Simulation summary

S1 Se1 V1, two-dimensional crystal
functional: WC
density of states within about 0.2 eV of the Fermi energy: 0.594 states/eV per atom
spin polarization near the Fermi level: -2.55 %
maximum spin magnetic moment on a single atom: 0.536 μ_B

C1 Mo1 (No. 186)
functional: r²SCAN
density of states within about 0.2 eV of the Fermi energy: 0.377 states/eV per atom
relative energy E_rel (reference: P3m1 structure): -58.54 meV per atom

CaSrSn2O6 (P4/mmm)
functional: PET-OMat-S (machine-learned potential)
volume: 14 Å³ per atom

Bi1 Mg1 Re1 Sb1 (No. 139)
functional: r²SCAN
remark: doubtful
density of states within about 0.2 eV of the Fermi energy: 0.707 states/eV per atom

Co3 Ge2 Pd2 Si3 (No. 65)
functional: SevenNet-l3i5 (machine-learned potential)
minimum optical phonon frequency ω_min at the Γ point (imaginary modes negative): -112.6 cm^-1

B3 In2 N5 (No. 42), at 0.5 gigapascals
functional: HSE06@PBE
computed band gap: 3.0 eV

ordered MoSe₁.₅Te₀.₅ (No. 156), uniaxially strained by +0.5% along [112̄0]
functional: HSE06@PBE
computed lowest direct bandgap: 1.665 eV
experimental value: MoSe1.5Te0.5 (alloy, P63/mmc): optical gap 1.42 eV (1 layer, photoluminescence peak)

Ca1 Cu1 Fe4 O8 (No. 160)
functional: PET-OMat-S (machine-learned potential)
VRH shear modulus G: 57.33 GPa
E_VRH: 150.5 GPa
C11: 226.1 GPa
C12: 100.4 GPa
C13: 82.27 GPa
C33: 224.7 GPa